First-principles data

According to DFT-HSE06, PtSe2 (platinum(IV) selenide) in P63mc has a calculated band-gap energy of 0.47 eV. As measured, PtSe2 (1T, P-3m1) has a band gap of 0.62 eV (film, bilayer, scanning tunneling spectroscopy).
At the r²SCAN+rVV10 level, CuFeS2 in P-4m2 shows a calculated band-gap energy of 0.41 eV. In experiments on CuFeS2 (I-42d), the band gap is 0.53 eV.
According to DFT-r2SCAN, NaMgP in P4/nmm has a calculated band-gap energy of 2.28 eV.
At the G0W0 with spin-orbit coupling level, CaI2 in P-3m1 shows a calculated band-gap energy of 5.78 eV. Experiment gives it a band gap of 6.0 eV.
According to r²SCAN+D4, Hg2SbF7 in C2/m has a calculated band-gap energy of 3.33 eV.
At the DFT-r2SCAN level, LiLa2SbO6 in C2/m shows a calculated band-gap energy of 4.60 eV.
At the DD-r²SCANH with spin-orbit coupling level, vacancy-ordered double perovskite Cs2HfBr6 in Fm-3m shows a calculated band-gap energy of 5.81 eV.
According to DFT-HSE06, CuAlAsI in R3m has a calculated band-gap energy of 2.31 eV.
At the DD-RSH-CAM with spin-orbit coupling level, chalcopyrite silver aluminum diselenide in I-42d shows a calculated band-gap energy of 2.85 eV. In the lab, it shows a band gap of 2.55 eV.
According to DFT-HSE06, Rb2ScInO4 in P2/m has a calculated band-gap energy of 4.38 eV.
According to DFT-HSE06, Ba2NCl in R-3m has a calculated band-gap energy of 1.94 eV.
According to DFT-HSE06, cinnabar mercuric telluride has a calculated band-gap energy of 1.05 eV. In the lab, HgTe (F-43m) shows a band gap of 0.0 eV (300 K).